Calculated properties

## CaMgBi (I4/mmm, no. 139)
TPSS results
density of states within about 0.2 eV of the Fermi level: 0.241 states/eV per atom

## Ti2InO (P63/mmc, no. 194)
optB86b-vdW results
calculated band gap: 0.00 eV

## Ge6S2Se3Te (P2/m, no. 10)
DFT-PBEsol results
remark: without LO-TO splitting
highest zone-center phonon: 223 cm-1

## SrTa2O6 (P-31m)
RS-DDH results
calculated band gap: 6.90 eV
measured: SrTa2O6 (Pnma): band gap = 4.4 eV (powder, diffuse-reflection absorption spectroscopy)

## BaPt3B2 (P6/mmm, no. 191)
PET-MAD-S 1.6 (machine-learned potential) results
volume: 15.3 Å³/atom

## cadmium silicon phosphide (CdSiP2) (I-42d, no. 122)
HISS results
calculated band gap: 2.27 eV
measured: band gap = 2.2 eV (chalcopyrite, 0 K)

## KAgSbCl6 (C2), on the lattice of KAgBiCl6
DFT-r2SCAN results
mean distance to the nearest neighbour: 2.621 Å
mean distance from the Sb site to its 6 nearest neighbours: 2.542 Å

## Zr2Co2NiIr (C2/m)
optB86b-vdW results
density of states within about 0.2 eV of the Fermi level: 1.220 states/eV per atom